First-principles data

Compound  Space group  System  expt.  Method  Remark  Result
NbMoCSi  P3m1, No. 156  -  -  r2SCAN+rVV10  -  DOS near E$_{F}$ (about ±0.4 eV) 0.584 states/eV per atom
CoNiGe4  R-3m  -  -  DFT-LDA  -  DOS near E$_{F}$ (about ±0.4 eV) 0.369 states/eV per atom
W$_{3}$Re  P4$_{2}$/mmc, No. 131  -  -  optB86b-vdW  -  DOS near E$_{F}$ (about ±0.4 eV) 0.701 states/eV per atom
ordered Ta$_{1.5}$Nb$_{1.5}$Sb  R-3, No. 148  superlattice with 2/2 periodicity  -  r2SCAN meta-GGA  -  DOS near E$_{F}$ (about ±0.4 eV) 0.464 states/eV per atom
ordered Hf$_{0.5}$Ti$_{0.5}$N  P-6m2, No. 187  -  -  SCAN  -  DOS near E$_{F}$ (about ±0.4 eV) 0.254 states/eV per atom
B1 ZrN  -  -  -  DFT (PBE)  -  DOS near E$_{F}$ (about ±0.4 eV) 0.336 states/eV per atom
ordered Hf$_{0.5}$Ti$_{0.5}$  P-6m2, No. 187  superlattice with 1/1 periodicity  -  WC  -  DOS near E$_{F}$ (about ±0.4 eV) 1.090 states/eV per atom
SnPbGeSi  Pmm2, No. 25  superlattice with 1/1 periodicity  -  SCAN  -  DOS near E$_{F}$ (about ±0.4 eV) 0.075 states/eV per atom
Au$_{3}$CuSn$_{4}$  P2/m, No. 10  -  -  LDA (VWN)  -  DOS near E$_{F}$ (about ±0.4 eV) 0.356 states/eV per atom
hexagonal close-packed Pt  -  -  -  WC  -  DOS near E$_{F}$ (about ±0.4 eV) 1.539 states/eV per atom
Li$_{2}$BaSi  Pmmn, No. 59  -  -  r2SCAN meta-GGA  -  DOS near E$_{F}$ (about ±0.4 eV) 0.125 states/eV per atom
In$_{2}$Al$_{4}$As$_{4}$BiP  P3m1, No. 156  superlattice with 2/2 periodicity  -  DFT (PBEsol)  -  DOS near E$_{F}$ (about ±0.4 eV) 0.152 states/eV per atom
Ag$_{2}$MnCoO$_{4}$  P-6m2, No. 187  superlattice with 2/2 periodicity  -  DFT (PBEsol)  -  DOS near E$_{F}$ (about ±0.4 eV) 0.325 states/eV per atom; spin polarization near the Fermi level -44.84 %; highest spin magnetic moment among all atomic sites 2.001 Bohr magnetons
BaSrPt2As2  P-3m1  -  -  DFT (PBE)  -  DOS near E$_{F}$ (about ±0.4 eV) 0.543 states/eV per atom
C15 YIr$_{2}$  Fd-3m, No. 227  -  -  rSCAN  -  DOS near E$_{F}$ (about ±0.4 eV) 0.648 states/eV per atom
Ir$_{4}$Pd$_{3}$Au$_{3}$  Pmmm, No. 47  superlattice with 1/1 periodicity  -  DFT (PBEsol)  -  DOS near E$_{F}$ (about ±0.4 eV) 1.285 states/eV per atom
InMnO$_{3}$  P6$_{3}$/mmc, No. 194  -  InMnO3 (hexagonal manganite, P63cm): ordered moment 3.25 μB (for Mn, 1.5 K, neutron powder diffraction)  PW91  not the ground state  DOS near E$_{F}$ (about ±0.4 eV) 0.143 states/eV per atom; spin polarization near the Fermi level 45.80 %; highest spin magnetic moment among all atomic sites 3.867 Bohr magnetons
CrNiAs  Pmm2, No. 25  -  CrNiAs (P-62m): ordered moment 1.25 μB (powder, for Cr, neutron diffraction)  MS2  -  DOS near E$_{F}$ (about ±0.4 eV) 0.621 states/eV per atom; spin polarization near the Fermi level -15.51 %; highest spin magnetic moment among all atomic sites 2.986 Bohr magnetons
TiPd$_{2}$NiSi$_{4}$  Pm, No. 6  -  -  DFT (PBE)  doubtful: the average over energy may be far from the value at the Fermi level itself, and can even change the other way  DOS near E$_{F}$ (about ±0.4 eV) 0.516 states/eV per atom
HfMoN2  P-3m1  -  -  optB88-vdW  -  DOS near E$_{F}$ (about ±0.4 eV) 0.347 states/eV per atom
PdPtAu$_{2}$  P-6m2, No. 187  superlattice with 2/2 periodicity  -  DFT-LDA  -  DOS near E$_{F}$ (about ±0.4 eV) 0.635 states/eV per atom
LiLaCdSb$_{2}$  Pmmm, No. 47  -  -  r2SCAN meta-GGA  -  DOS near E$_{F}$ (about ±0.4 eV) 0.354 states/eV per atom
NbWRe  Cmme, No. 67  superlattice with 2/2 periodicity  -  DFT-LDA  -  DOS near E$_{F}$ (about ±0.4 eV) 0.618 states/eV per atom
Lu2Au2SnGe  P3m1  1 + 1 superlattice  -  DFT (PBEsol)  -  DOS near E$_{F}$ (about ±0.4 eV) 0.172 states/eV per atom